Calculated properties

* AgMoO₂F₄ [C2/m]: r²SCAN+U E_form -1.93 eV/atom
* Ba2(BO3)(NO3) [Pmn21]: r²SCAN ρ_calc 4.22 g cm⁻³, ΔE vs. competing phases 48 meV atom⁻¹, cohesive energy 5.36 eV/atom
* YUS2 [R-3m]: r²SCAN E_form -2.01 eV/atom
* Li₆Hg₂S₅ [C2/m]: r²SCAN E_form -1.09 eV/atom
* BeWO₄ [I4₁/a], treated as non-magnetic: r²SCAN E_form -2.37 eV/atom
* Rb₂NiPdF₆ [P6₃/mmc]: r²SCAN+U volume per atom 15.2 Å³ per atom
* Mg₃SnTe₄ [P3̄m1]: r²SCAN volume per atom 28.1 Å³ per atom
* rock salt NiO: r²SCAN E_form -1.17 eV/atom [measured: formation enthalpy = -240 kJ/mol, or -1.24 eV/atom (cubic, 298 K)]
* LiMnTe2 [I-42d]: GGA-PBE maximum on-site magnetic moment 3.78 μ_B, saturation magnetization 0.38 T, magnitude of the spin polarization at the Fermi level 100 %, FM stabilisation energy against the most favourable competing order 63.3 meV per magnetic atom
* SrHgO₂ [C2/c], gap: HSE06, wavelength: 589, thickness: 500: r²SCAN with independent particles and HSE06's gap, at long wavelengths index of refraction n(λ → ∞) at the independent-particle level 1.94, zero-frequency birefringence at the independent-particle level 0.244
* Sr₂NiWO₆ [I4/m]: GGA-PBE volume per atom 12.5 Å³ per atom [measured: volume = 12.22 Å³/atom (diffraction)]
* B20 PtGa: r²SCAN volume per atom 14.9 Å³ per atom
* Mn₃Co₄Sn [Im3̄m]: GGA-PBE volume per atom 12.6 Å³ per atom
* NaBiP₂S₆ [R3]: r²SCAN+rVV10 net magnetic moment μ 0.00 μ_B/atom
* LiYb₂In₃ [P6̄m2]: r²SCAN net magnetic moment μ 0.00 μ_B/atom
* Na2MnCoP2 [P4/nmm]: r²SCAN maximum on-site magnetic moment 3.64 μ_B, saturation magnetization 0.00 T, magnitude of the spin polarization at the Fermi level 0.0 %, FM stabilisation energy against the most favourable competing order -271 meV per magnetic atom
* LiNiSe₂ [P3̄m1]: r²SCAN+rVV10 volume per atom 16.9 Å³ per atom
* SrNiO₃ [Pm3̄m]: r²SCAN+U ρ_calc 5.73 g cm⁻³, ΔE vs. competing phases 130 meV atom⁻¹, DOS at E_F 0.48 per eV per atom
* CaAlOsO₅ [C2/c]: r²SCAN volume per atom 12.1 Å³ per atom
* TaSiAs [P4/nmm]: r²SCAN+rVV10 E_form -0.57 eV/atom
* CrAsSe [P213]: GGA-PBE net magnetic moment μ 1.00 μ_B/atom
* CaYTi₂O₆ [P2₁]: r²SCAN+U E_form -3.53 eV/atom
* SrAl₂O(BO₃)₂ [R32]: HSE E_form -2.96 eV/atom
* BiGaO₃ [Cm]: r²SCAN+rVV10, harmonic lowest optical phonon frequency ω_opt(Γ) in r2SCAN (< 0 if imaginary) 81 cm^-1, r2SCAN wavenumber of the highest optical mode at Γ excluding the non-analytical term 655 cm^-1, r2SCAN minimum phonon frequency ω_min over cell-doubling modes (< 0 if imaginary) -35 cm^-1, largest imaginary phonon frequency (r2SCAN, given as negative, 0 if none) -35 cm^-1, highest lattice vibrational frequency from the r2SCAN meta-GGA 735 cm^-1